[HSE06@PBE] ordered MoS1.5Se0.5 [P3m1, no. 156]: theoretical band gap = 1.16 eV [expt.: MoS1.5Se0.5 (alloy, P63/mmc): optical gap = 1.79 eV (1 layer, photoluminescence)]
[DFT (PBEsol)] InPbTe2 [P4/mmm, no. 123]: near-Fermi-level density of states (DOS, window half-width ≈ 0.2 eV) = 0.409 states/eV per atom, average Fermi velocity = 5.660 10⁵ m/s
[hybrid DFT (HSE06)] HfSSe, free-standing 2D crystal: EA = 4.76 eV
[DFT (PBEsol)] HfO6PbSr2 [P4/mmm, no. 123], at a pressure of 6 GPa: second-order elastic constant C33 = 354.5 GPa, second-order elastic constant C44 = 66.74 GPa